DFT results

AuTlTe in P213 was studied in r2SCAN+rVV10, where its bulk elastic modulus equals 40 GPa.

Within PBE, Li4NH in I41/a is found to have a bulk elastic modulus of 45 GPa.

Within r2SCAN+U, FeBiO3 in Pcca is found to have a bulk elastic modulus of 80 GPa. In experiments on FeBiO3 (R3c), the bulk modulus is 100 GPa (powder, synchrotron XRD in a diamond anvil cell at room temperature).

AuIn2SnP3 in P3m1 was studied in r2SCAN+rVV10, where its bulk elastic modulus equals 62 GPa.